Computed values

Q: What does DFT (r2SCAN) give for the P_C defect in C2 Hf1 W2 (R-3m, #166) (site fraction 1/14)?
A: The lattice constant a is 3.129 Å, the lattice constant c is 22.42 Å, the mean distance from the doped site to its 6 nearest neighbours is 2.464 Å and the change in volume per atom is 2.749 %.

Q: What does DFT (r2SCAN) give for tetragonal dichromium boride?
A: The lattice constant a is 5.109 Å and the lattice constant c is 4.245 Å.
Experimentally, it has a = 5.18, c = 4.31 Å (Fe2B type).

Q: What does DFT (r2SCAN) give for the Ge_P defect in In1 K1 P2 S7 (C2, #5) (site fraction 1/6)?
A: The lattice constant a is 8.886 Å, the lattice constant b is 10.02 Å, the lattice constant c is 6.622 Å, the mean distance from the doped site to its 4 nearest neighbours is 2.222 Å and the change in volume per atom is 0.992 %.

Task: estimate the DFT-PBEsol result for Na substituting for Ba (site 2 of 3) in Ba3SrRu4O12 (Pm) (1 in 6).
Answer: lattice constant a 5.572 Å, lattice constant b 7.888 Å, lattice constant c 5.573 Å, mean distance from the doped site to its 12 nearest neighbours 2.791 Å and change in volume per atom -1.543 %

Task: estimate the DFT (r2SCAN) result for orthorhombic palladium diselenide.
Answer: lattice constant a 6.235 Å, lattice constant b 6.237 Å and lattice constant c 6.236 Å
As measured, it has a = 5.741, b = 5.866, c = 7.691 Å (powder, on the paper's own axes).

Q: What does DFT (r2SCAN) give for Al1 C1 Nb1 W1 (P-3m1, #164)?
A: The lattice constant a is 3.058 Å and the lattice constant c is 13.68 Å.

Q: What does DFT (r2SCAN) give for Ag1 Au1 Cu1 Mg3 Y3 (P3, #143)?
A: The lattice constant a is 7.628 Å and the lattice constant c is 4.017 Å.

Q: What does DFT (r2SCAN) give for Co3 Mn4 Ni1 (I4/mmm, #139)?
A: The lattice constant a is 4.046 Å, the lattice constant c is 11.45 Å, the density is 8.069 g/cm³, the mean distance to the nearest neighbour is 2.473 Å and the shortest distance between two atoms is 2.467 Å.

Q: What does DFT (r2SCAN) give for Hf1 S7 Se1 Sn3 (R3m, #160)?
A: The lattice constant a is 7.461 Å and the lattice constant c is 18.01 Å.

Q: What does hybrid DFT (HSE06) give for the Mn_Ca defect in monocalcium aluminate (CaAl2O4) (P21/m, #11) (site fraction 1/4)?
A: The lattice constant a is 5.534 Å, the lattice constant b is 3.749 Å, the lattice constant c is 6.987 Å, the mean distance from the doped site to its 7 nearest neighbours is 2.382 Å and the change in volume per atom is -1.542 %.

Q: What does DFT (r2SCAN) give for the Br_B defect (site 1 of 2) in beta-molybdenum diboride (site fraction 1/16)?
A: The lattice constant a is 3.085 Å, the lattice constant c is 21.14 Å, the mean distance from the doped site to its 3 nearest neighbours is 2.335 Å and the change in volume per atom is 6.184 %.

Task: estimate the DFT (r2SCAN) result for Al3 Ni7 (C2/m, #12).
Answer: lattice constant a 12.78 Å, lattice constant b 3.641 Å, lattice constant c 4.959 Å, density 7.351 g/cm³, mean distance to the nearest neighbour 2.431 Å and β of the conventional cell 105.6 °

Q: What does DFT (r2SCAN) give for Zr substituting for La (15-fold site) in LaPtSn2 (P21/m) (1 in 8)?
A: The lattice constant a is 4.651 Å, the lattice constant b is 9.461 Å, the lattice constant c is 9.195 Å, the mean distance from the doped site to its 15 nearest neighbours is 3.333 Å and the change in volume per atom is -1.500 %.

Task: estimate the DFT (r2SCAN) result for the Sn_Sc defect in AlB2-type scandium diboride (site fraction 1/8).
Answer: lattice constant a 3.133 Å, lattice constant c 3.564 Å, mean distance from the doped site to its 12 nearest neighbours 2.591 Å and change in volume per atom 0.471 %

Task: estimate the DFT (r2SCAN) result for Mo substituting for W in Zr3WN6 (Cmc21) (1 in 4).
Answer: lattice constant a 8.589 Å, lattice constant b 10.93 Å, lattice constant c 5.318 Å, mean distance from the doped site to its 4 nearest neighbours 1.853 Å and change in volume per atom -0.121 %

Q: What does DFT (r2SCAN) give for Ni1 Rh5 S8 (I-4m2, #119)?
A: The lattice constant a is 6.889 Å and the lattice constant c is 9.742 Å.